Calculated properties

At the PET-OMat-S (machine-learned potential) level, hexagonal NaLi2CuS2 (P-6m2) shows a softest optical mode frequency at q = 0 (negative if unstable) of -133.9 1/cm.

At the SevenNet-0 (machine-learned potential) level, tetragonal Pb3GeS4 (P4/mmm) shows a softest optical mode frequency at q = 0 (negative if unstable) of -184.3 1/cm.

According to revTPSS, triclinic Li2BiAsF12 (P-1) (uniaxial [001] strain of +1%) has a calculated energy gap of 3.0 eV.

According to DFT (PBEsol), rhombohedral Cd2In3ScO8 (R-3m) has a density ρ of 6.421 g/cm^3, an average nearest-neighbor distance of 2.157 Å, a lattice parameter a of 6.501 Å, a c lattice constant of 15.74 Å and an average nearest-neighbor distance at the 6-coordinate Sc site of 2.131 Å.

At the r2SCAN meta-GGA level, trigonal PbSi3 (P-3m1) (fixed SnSi3 cell) shows a density of states N(E) averaged over approximately EF ± 0.2 eV of 0.137 states/eV per atom.

At the PBE+D3(BJ) level, trigonal ordered HfS0.5Se1.5 (P-3m1) (-2% equibiaxial strain in (0001)) shows a V/N of 23 Å³/atom.

At the DFT (PBEsol) level, tetragonal NaTi2CAs (P4mm) (uniaxial [100] strain of -3.6%) (remark: doubtful) shows a density of states N(E) averaged over approximately EF ± 0.2 eV of 0.509 states/eV per atom.

According to GLLB-SC, ZrSiO4 (F-43m) (remark: doubtful) has a hole effective mass mh* harmonically averaged over directions of 2.748 mₑ.

According to DFT (PBEsol), trigonal Ba3CaTa2O9 (P-3m1) has a density ρ of 7.262 g/cm^3, an average nearest-neighbor distance of 2.181 Å, a lattice parameter a of 5.894 Å, a c lattice constant of 7.280 Å and an average nearest-neighbor distance at the 6-coordinate Ca site of 2.256 Å. As measured, it has a = 5.903, c = 7.274 Å (powder, time-of-flight neutron diffraction).

At the optB88-vdW level, hexagonal ReSSe (P6_3mc) shows a formation energy of -0.3 eV per atom.

At the DFT-LDA level, monoclinic NbS2Cl2 (C2/m) (uniaxial [100] strain of -2.4%, laterally clamped) (remark: doubtful) shows an electron effective mass m* of 0.67 mₑ.

At the r2SCAN meta-GGA level, Ca2YNbO6 (Cc) shows a density ρ of 4.038 g/cm^3, an average nearest-neighbor distance of 2.067 Å, a lattice parameter a of 12.17 Å, a b-axis lattice constant of 8.124 Å, a c lattice constant of 6.169 Å and a conventional unit-cell parameter β of 105.2 deg.

At the PBE+D4 level, orthorhombic KAlSTe (Pmm2) (pressure: 3 GPa) shows a density of states N(E) averaged over approximately EF ± 0.2 eV of 0.054 states/eV per atom.

According to PET-OMAD-S (machine-learned potential), YScInN3 (P3m1) has an elastic tensor component C44 of 80.62 GPa, a Hill-averaged Poisson ratio of 0.265, a polycrystalline longitudinal elastic wave velocity vl of 6.946 km s⁻¹, a transverse acoustic velocity vT in polycrystalline form of 3.926 km s⁻¹ and an elastic-constant Debye temperature TD of 558.1 K.

At the r2SCAN meta-GGA level, MgAl3B8 (Pmmm) shows a V/N of 9 Å³/atom.

According to DFT (PBEsol), orthorhombic HfSnO4 (Cmmm) (remark: without LO-TO splitting) has an ω_max(Γ) of 762 1/cm.

According to Stillinger-Weber (force field), ZnSe (+1.5% equibiaxial strain in (001)) has a softest optical mode frequency at q = 0 (negative if unstable) of 331.8 1/cm.

At the rVV10 level, monoclinic ordered W0.5Mo0.5O3 (Pm) (-1.5% equibiaxial strain in (001)) (remark: doubtful) shows an electron effective mass m* of 0.69 mₑ.

At the DFT (PBEsol) level, monoclinic Ru3RhCo2Al6 (Cm) (-3.6% equibiaxial strain in (001)) shows a lattice parameter a of 8.009 Å, a b-axis lattice constant of 5.635 Å, a c lattice constant of 6.683 Å, a density ρ of 7.929 g/cm^3, an average nearest-neighbor distance of 2.433 Å and a shortest bond length from Co to its first coordination sphere of 2.436 Å.

At the DFT (PBE) level, rutile (TiO2) (pressure: 5 GPa) (remark: without LO-TO splitting) shows an ω_max(Γ) of 796 1/cm. Experiment gives TiO2 (rutile, P42/mnm) at ambient pressure a highest zone-centre phonon of 826 cm⁻¹ (Raman-active B2g mode).

According to PET-MAD-S 1.6 (machine-learned potential), TiW (Cmmm) (+2.4% shear strain between [010] and [100]) has a strain energy per atom of 2.293 meV atom⁻¹ and a shear stress τ of 1.929 GPa.

According to DFT (PBE), an isolated sheet of HfPbSe2Te2 (remark: doubtful) has a work function φ of 4.9 eV.

At the rSCAN level, orthorhombic TiTa (Cmmm) (+3% equibiaxial strain in (001)) shows a density of states N(E) averaged over approximately EF ± 0.2 eV of 1.702 states/eV per atom, an average vF of 3.597 10⁵ m/s, a strain energy per atom of 16.99 meV atom⁻¹ and a ⟨σ∥⟩ (tension positive) of 4.776 GPa.

According to Stillinger-Weber (force field), Zn2SSe (P3m1) (+3% biaxial strain in the (0001) plane) has a V/N of 22 Å³/atom.

At the DFT (PBEsol) level, Ba2SrWO6 (R-3) (-0.5% uniaxial strain along [0001]) shows a V/N of 16 Å³/atom.

According to r2SCAN+rVV10, orthorhombic Fe2PtNi (Pmmm) has a magnetic moment of 1.7 Bohr magnetons per atom.

At the DFT (PBEsol) level, Mg2Cd2HgS5 (R3m) (-1.5% uniaxial strain along [0001]) shows a lattice parameter a of 4.106 Å, a c lattice constant of 49.07 Å, a density ρ of 4.410 g/cm^3, an average nearest-neighbor distance of 2.479 Å, a shortest bond length from S to its first coordination sphere of 2.432 Å and a distance from S to its farthest first-shell neighbor of 2.537 Å.

According to revTPSS, tetragonal SiIn (I-4m2) (pressure: 1 GPa) has a density of states N(E) averaged over approximately EF ± 0.2 eV of 0.461 states/eV per atom and an average vF of 10.56 10⁵ m/s.

At the optB88-vdW level, tetragonal BaSrZr2O6 (P4/mmm) (sheared by +1.8% between the [100] and [001] axes) (remark: doubtful: the result may have an error that comes from the set-up or the analysis) shows an electron effective mass m* of 0.49 mₑ.

According to PET-OMAD-S (machine-learned potential), orthorhombic ordered Sn0.25Si0.25Ge0.5 (Pmm2) (-1% equibiaxial strain in (010)) has a strain energy per atom of 1.953 meV atom⁻¹ and a ⟨σ∥⟩ (tension positive) of -1.239 GPa.

At the DFT (PBEsol) level, monoclinic PtPdAuCd (P2/m) shows a formation energy of -0.2 eV per atom.

At the DFT (PBEsol) level, triclinic SnGe2Te3 (P1) shows a lattice parameter a of 4.255 Å, a b-axis lattice constant of 6.089 Å, a c lattice constant of 7.383 Å, a density ρ of 6.479 g/cm^3 and an average nearest-neighbor distance of 2.862 Å.